Within DFT-PBE, Hf2SnS5 (P3m1) is found to have a formation energy per atom of -1.27 eV/atom. low-cristobalite gallium orthophosphate was studied in r²SCAN0, where its computed band gap equals 7.94 eV. Experimentally, GaPO4 (P3121) has a band gap of 7.1 eV. Within DFT-r2SCAN, NiCu2Al5 (R3m, #160) is found to have a magnetization M of 0.00 μ_B/atom. Within the Bethe-Salpeter equation (on r²SCAN's bands), Ra3BiO3Br3 (Pnma, #62) (gap: HSE06) is found to have an E_b^BSE (lowest singlet exciton) of 1.133 eV, a first bright exciton energy above S_1 of 0.000 meV, an energy difference ΔE between the first non-dark singlet state and the lowest singlet state of 0.000 meV, a total oscillator strength f_tot of the first bright exciton of 0.17 per nm³, a lowest bright exciton oscillator strength for optimally polarised light of 0.5 per nm³ and a ΔE_ST of 549.5 meV. Sr2ZnAs2 (Ibam, #72) was studied in the RPA on formation and cohesion (on PBEsol's orbitals) (remark: from grey As), where its random-phase-approximation (RPA) formation energy equals -1.08 eV/atom. Within r²SCAN+U+rVV10, cesium tetrachloromanganate(II) (I4/mmm, #139) is found to have a ρ of 3.51 g/cm^3 and an E_hull (compound itself excluded from the hull) of -3 meV/atom. potassium hydride (Fm-3m, #225) was studied in DFT-r2SCAN, where its magnetization M equals 0.00 μ_B/atom. Within DFT-r2SCAN, ZrTi2Fe3 (P63/mmc, #194) is found to have a magnetization M of 0.67 μ_B/atom. CsCdI3 (R-3m) was studied in r²SCAN+rVV10, where its magnetization M equals 0.00 μ_B/atom. Within r²SCAN+U, Li2CrO3 (P-1) is found to have a volume of 7.9 Å3/atom. Within DFT-PBE, CaTiH3 (Pm-3m, #221) is found to have a magnetization M of 0.00 μ_B/atom. Within DFT-r2SCAN, hexagonal sodium bismuthide (P63/mmc, #194) is found to have a formation energy per atom of -0.51 eV/atom. When it is measured, the formation enthalpy is -191 kJ/mol. kyanite (Al2SiO5) was studied in r²SCAN0, where its formation energy per atom equals -3.29 eV/atom. Experimentally, it has a formation enthalpy of -2594 kJ/mol, or -3.361 eV/atom (298 K, NIST-JANAF thermochemical tables). BaGa2Ge2O8 (C2/c, #15) was studied in r²SCAN+rVV10, where its formation energy per atom equals -2.23 eV/atom. nickel(II) carbonate (R-3c, #167) was studied in r²SCAN+U, where its maximum altermagnetic splitting ΔE_max equals 0.46 eV, its avg. altermagnetic splitting ΔE_avg equals 0.050 eV and its altermagnetic (AM) stabilisation energy ΔE = min(E_non-AM) − min(E_AM) equals 1.8 meV per magnetic atom. tetraphosphorus decasulfide (R3, #146) was studied in r²SCAN+D4, where its magnetization M equals 0.00 μ_B/atom. Within DFT-r2SCAN, NpVB4 (Pbam, #55) is found to have a saturation magnetic polarisation J_s of 0.56 T, a magnitude of the spin polarization at the Fermi level of 77 % and a FM stabilisation energy against the most favourable competing order of 14 meV per magnetic atom. Within DFT-PBE, Li3VO4 (P2/c) is found to have a magnetization M of 0.00 μ_B/atom. AuI2 (C2/c, #15) was studied in DFT-r2SCAN, where its ρ equals 5.89 g/cm^3, its E_hull (compound itself excluded from the hull) equals 14 meV/atom and its cohesive energy (E_coh) equals 2.05 eV/atom. Within DFT-r2SCAN, VFeAs2 (Pmc21, #26) is found to have a formation energy per atom of -0.34 eV/atom. CaCu2Si2 (I4/mmm) was studied in DFT-PBE, where its ρ equals 4.52 g/cm^3, its E_hull (compound itself excluded from the hull) equals -50 meV/atom, its cohesive energy (E_coh) equals 4.02 eV/atom and its electronic density of states at the Fermi level N(E_F) equals 0.31 per eV per atom. Within DFT-HSE06, sodium metaphosphate (R32, #155) is found to have a computed band gap of 6.59 eV. MgAlV3N5 (P3m1, #156) was studied in DFT-r2SCAN, where its bulk modulus equals 287 GPa. Within DFT-HSE06, KCuGaF6 (P4mm, #99) is found to have a HSE06 band gap of 4.64 eV. Within DFT-HSE06, NaMnF3 (P1) is found to have a computed E_g^dir of 4.53 eV and a ρ of 3.34 g/cm^3. Measurements on NaMnF3 (Pnma) find a density of 3.48 g/cm³. Ta4VC5 (I4/mmm) was studied in DFT-r2SCAN, where its formation energy per atom equals -0.64 eV/atom. Y3Al3Cr2O12 (Ia-3d, #230) was studied in r²SCAN+U, where its ρ equals 4.78 g/cm^3 and its E_hull (compound itself excluded from the hull) equals -6 meV/atom. Within DFT-r2SCAN, Na4Mn2O5 (Fddd, #70) is found to have a degree of spin polarisation of a current flowing in the best direction of 0.0 %, a maximum altermagnetic splitting ΔE_max of 0.00 eV, an avg. altermagnetic splitting ΔE_avg of 0.000 eV and an altermagnetic (AM) stabilisation energy ΔE = min(E_non-AM) − min(E_AM) of -0.1 meV per magnetic atom. Within r²SCAN+rVV10, Rb3CuO2 (P42/mnm, #136) is found to have a formation energy per atom of -1.17 eV/atom. Ti3FeB5 (P-3m1, #164) was studied in DFT-r2SCAN, where its formation energy per atom equals -0.88 eV/atom. Within r²SCAN+rVV10, Cs4HgBi2 (P-3m1, #164) is found to have a magnetization M of 0.00 μ_B/atom. Within DFT-r2SCAN, LaNiAsO6 (P312, #149) is found to have a formation energy per atom of -1.99 eV/atom.